First-principles data

Pt4AgTiCu4 (Pmmm, orthorhombic), under 5 GPa pressure; DFT-r2SCAN (remark: without LO-TO splitting); highest zone-center phonon: 275 cm-1
PoO2 (Fm-3m), +1% biaxial strain in the (001) plane; DFT-PBEsol (remark: without LO-TO splitting); highest zone-center phonon: 455 cm-1
Co3Ag2Cu (C2/m, monoclinic), constrained to the Co3Ag2Al lattice; DFT-PBEsol (remark: without LO-TO splitting); highest zone-center phonon: 249 cm-1
NbMnFe (Imma); MACE-MPA-0 (machine-learned potential) (remark: without LO-TO splitting); highest zone-center phonon: 281 cm-1
NaScBi2O6 (R3); r2SCAN+D3(BJ)-ATM (remark: without LO-TO splitting); highest zone-center phonon: 570 cm-1
MgAg2SiS4 (I-4); DFT-PBEsol (remark: without LO-TO splitting); highest zone-center phonon: 488 cm-1
Sr4AsBiO (I4mm); MACE-MPA-0+D3(BJ) (machine-learned potential) (remark: without LO-TO splitting); highest zone-center phonon: 297 cm-1
CdHg2ZnTeS3 (Amm2, orthorhombic); DFT-r2SCAN (remark: without LO-TO splitting); highest zone-center phonon: 286 cm-1
PdSe2 (P21/c), at 2 GPa; vdW-DF3-opt2 (remark: without LO-TO splitting); highest zone-center phonon: 224 cm-1 [observed: PdSe2 (orthorhombic puckered pentagonal layered, Pbca) at ambient pressure: highest zone-centre phonon = 271.5 cm⁻¹ (300 K, Raman)]
Hg3Zn2Te5 (I-4m2, tetragonal); DFT-PBEsol (remark: without LO-TO splitting); highest zone-center phonon: 179 cm-1
Ga5Al3Sb4As4 (Amm2), +1.5% uniaxial strain along [100]; DFT-PBEsol (remark: without LO-TO splitting); highest zone-center phonon: 337 cm-1
Mg2Si (Fm-3m), -1.5% biaxial strain in the (110) plane; DFT-r2SCAN (remark: without LO-TO splitting); highest zone-center phonon: 308 cm-1 [observed: unstrained Mg2Si (Fm-3m): highest zone-centre phonon = 266.9 cm⁻¹ (300 K, infrared-active TO mode)]
SrAg2GaSi (I4mm, tetragonal); SevenNet-0 (machine-learned potential) (remark: without LO-TO splitting); highest zone-center phonon: 250 cm-1
CsPbInCl6 (P312, trigonal), uniaxially strained by -1.6% along [11-20]; DFT-r2SCAN (remark: without LO-TO splitting); highest zone-center phonon: 262 cm-1
Sn2Ge2Se3Te (Pm, monoclinic), uniaxially strained by +3% along [010]; rVV10 (remark: without LO-TO splitting); highest zone-center phonon: 189 cm-1
RbCsZn2As2 (P-3m1, trigonal); DFT (LDA) (remark: without LO-TO splitting); highest zone-center phonon: 246 cm-1
InCu (P63/mmc, hexagonal), under 20 GPa pressure; DFT-r2SCAN (remark: without LO-TO splitting); highest zone-center phonon: 327 cm-1
Ge2C3 (R3m, rhombohedral); PET-MAD-S 1.6 (machine-learned potential) (remark: without LO-TO splitting); highest zone-center phonon: 1016 cm-1
Na2InRhCl6 (R3, rhombohedral), constrained to the Na2LiRhCl6 lattice; PET-OMat-S+D3(BJ) (machine-learned potential) (remark: without LO-TO splitting); highest zone-center phonon: 266 cm-1
Al2SiS (I-42d, tetragonal); DFT-PBEsol (remark: without LO-TO splitting); highest zone-center phonon: 466 cm-1
Cd4S3Se (I4/mmm, tetragonal); DFT-r2SCAN (remark: without LO-TO splitting); highest zone-center phonon: 250 cm-1
LaBi2O4Br (P4/mmm, tetragonal); DFT-r2SCAN (remark: without LO-TO splitting); highest zone-center phonon: 511 cm-1
InGaS3 (Cmc21, orthorhombic), +0.75% (010) biaxial strain; r2SCAN+D3(BJ) (remark: without LO-TO splitting); highest zone-center phonon: 388 cm-1
Pb2CdS3 (Immm, orthorhombic), +4.5% (001) biaxial strain; PET-MAD-S 1.6 (machine-learned potential) (remark: without LO-TO splitting); highest zone-center phonon: 225 cm-1